Formula	Space group	System	Method	Remark	Result	measured
TiSn3S4Se4	C2/m	neutral Sn-on-Se antisite, 24-atom cell, from the pure elements	r²SCAN	doubtful: it includes the strain energy of another functional's geometry	formation energy 1.02 eV	-
Li2MnO2F	Cc	-	LDA+U	-	largest spin moment on one atom 3.727 μB	-
hexagonal GaSeTeTl	P6_3mc, no. 186	ultrathin sheet, 1L nanosheet	PBE+D3(BJ)	-	cleavage energy 0.33 J/m²	-
rhombohedral AgS2Sc	R3m, no. 160	Sb substitutional on S (Sb_S) (6-fold site), substitution level 1/14	AM05	doubtful: the moment doesn't fit the electron count, so bands are partly filled on this k-mesh	net spin moment of the cell 0.844 μB; largest spin moment on one atom 0.275 μB	-
LaMnAs	P4/nmm	-	DFT-LDA	doubtful: it includes the strain energy of another functional's geometry	formation energy -0.68 eV per atom	-
rhombohedral ordered In0.5Al1.5O3	R3, no. 146	-	GGA-PBE	-	shear modulus (Hill average) 108.9 GPa; Young's modulus (Hill average) 276.6 GPa; elastic constant C11 385.5 GPa; elastic constant C12 150.6 GPa	-
GaAlP2	P3m1	(11-20) surface, 7.8 Å film	HSE06@PBE	-	ionization potential 6.15 eV	-
(0001)-oriented α-Ga2O3 surface	-	4.5 Å thick layer	PBE+D3(BJ)	-	computed smallest direct gap 2.249 eV	bulk Ga2O3 (α (corundum), R-3c): smallest direct gap 5.3 eV
SnSiO4	Cmmm	(010) surface, 6.4 Å film	GGA-PBE	-	computed band gap 1.64 eV	-
(111)-oriented cubic Ca2Si surface	Fm-3m, no. 225	8.3 Å thick layer	r2SCAN+D3(BJ)	-	electron affinity 1.84 eV	-
(010)-oriented monoclinic KLa2RbTe4 surface	C2/m, no. 12	4.7 Å thick layer	GGA-PBE	-	surface energy 0.34 J/m²	-
trigonal CaCd2P2	P-3m1, no. 164	-	DFT-LDA	-	computed widest gap near the Fermi level 0.654 eV; computed gap between filled and empty levels 0.654 eV	band gap 1.58 eV (powder, photoluminescence)
orthorhombic HfO8Ti2Zr	C222, no. 21	-	r²SCAN	doubtful: it includes the strain energy of another functional's geometry	energy of mixing from HfTiO4 and ZrTiO4 in the I-4m2 structure 0.754 meV/atom	-
(100)-oriented tetragonal GaGeMn surface	P4/nmm, no. 129	9.9 Å thick layer	r²SCAN	-	net magnetic moment 0.99 μB per atom	-
(110)-oriented tetragonal ordered Ga0.5Al0.5N surface	P4/mmm, no. 123	10.4 Å thick layer	HSE06@PBE	-	electron affinity 3.25 eV	-
InGaPAs	Pm	(010) surface, 10.2 Å film	GGA-PBE	doubtful: it includes the strain energy of another functional's geometry	surface energy 0.57 J/m²	-